DFT results

| Formula | Space group | System | Method | Calculated electronic band gap [eV] | measured |
|---|---|---|---|---|---|
| GaBP2 | P-4m2 | uniaxially strained by +0.8% along [100] | GW (G0W0@HSE06) | 1.54 | - |
| LaNiSi2 (lanthanum nickel silicide) | R3m | - | DFT-HSE06 | 0.00 | - |
| V4GaSnC2 | P-6m2 | - | r2SCAN+SOC | 0.00 | - |
| Nb5WC3N3 | P3m1 | - | DFT-HSE06 | 0.00 | - |
| SrRuSi3 (strontium ruthenium silicide) | I4mm | - | DFT-HSE06 | 0.00 | - |
| GaB2N2P | I-4m2 | P = 9 GPa | DFT-r2SCAN | 1.13 | - |
| CuAgB2S2Se2 | C2 | ε_biax = -1.6% in the (010) plane | HISS | 3.14 | - |
| LiRu | P-6m2 | - | DFT-HSE06 | 0.00 | - |
| YRuO3 | Pnma | - | AM05 | 0.00 | band gap = 0.07 eV (temperature dependence of resistivity) |
| La4Ga2N (lanthanum gallium nitride) | I4/mmm | - | rVV10 | 0.00 | - |
| ordered WS1.5Te0.5 | Pm | - | DD-RSH-CAM | 1.47 | - |
| Bi2Te3 (bismuth telluride) | R-3c | - | DFT-HSE06 | 0.81 | Bi2Te3 (phase not stated): band gap = 0.13 eV (single crystal, 298 K, indirect, from absorption edge shape, optical transmission) |